Calculated properties

crystal & space group & system & method & remark & result & experimental value \\
\hline
CaMg₅Se₆ & Cm & - & rMS-RPBEl & doubtful: it includes the strain energy of another functional's geometry & ΔHf -1.33 eV per atom & - \\
In₂Te₃ & R3̄c & - & HSE06 & doubtful: it includes the strain energy of another functional's geometry & ΔHf -0.31 eV per atom & In2Te3 (cubic, F-43m): formation enthalpy -191.6 kJ/mol (298 K) \\
In₂Al₂N₃P & C2 & - & r²SCAN & - & lattice constant a 10.57 Å; lattice constant b 4.962 Å; c 5.002 Å; theoretical density 5.002 g cm⁻³; nearest-neighbor distance averaged over all atoms 2.027 Å; conventional-cell β 115.5 ° & - \\
ZrTeSe4 & C2/m & - & optB88-vdW & - & electron band mass 0.12 mₑ & - \\
Nb₂Mo₂Se₅Te₃ & P3m1 & - & r2SCAN+rVV10 & - & computed bandgap 0.00 eV & - \\
Cs₂TeI₄ & I4/mmm & - & r2SCAN+D4 & without LO-TO splitting & highest optical phonon frequency at Γ 126 cm⁻¹ & - \\
SnGe₄C & P3m1 & - & PET-MAD-S 1.6 (machine-learned potential) & - & ΔHf 0.54 eV per atom & - \\
TiCr2 & Fd-3m & - & HSEsol & - & lowest optical phonon frequency at Γ (imaginary shown as negative) 248.8 cm⁻¹ & - \\
MgZn4Al2 & C2/m & - & PET-OMAD-S (machine-learned potential) & - & ΔHf 0.00 eV per atom & - \\
GaAl₂P₃ & P3m1 & -2.4% uniaxial deformation along [0001], cell otherwise fixed & GFN1-xTB (tight binding) & - & strain-induced change in total energy 5.182 meV atom⁻¹; σ (uniaxial, tension positive) -3.349 GPa & - \\
IrTaO₄ & I4₁md & - & PBEsol & doubtful & average ε∞ 9.384; directionally averaged long-wavelength refractive index 3.063 & - \\
Cs₄RbCuO₂Se & P4/mmm & - & MACE-MPA-0 (machine-learned potential) & - & bulk modulus B 20 GPa & - \\
Na₂LiLu₃S₆ & C2/m & - & vdW-DF-C09 & doubtful & electron band mass 0.46 mₑ & - \\
LiAlSe₂ & P3̄m1 & - & PBEsol & - & computed bandgap 1.72 eV & LiAlSe2 (Pna21): band gap 3.6 eV (powder, optical band gap) \\
In2Mg & I4/mcm & - & PBEsol & - & bulk modulus B 41 GPa & - \\
Cd₄BeSe₂Te₃ & Imm2 & - & PBEsol & - & ΔHf -0.42 eV per atom & - \\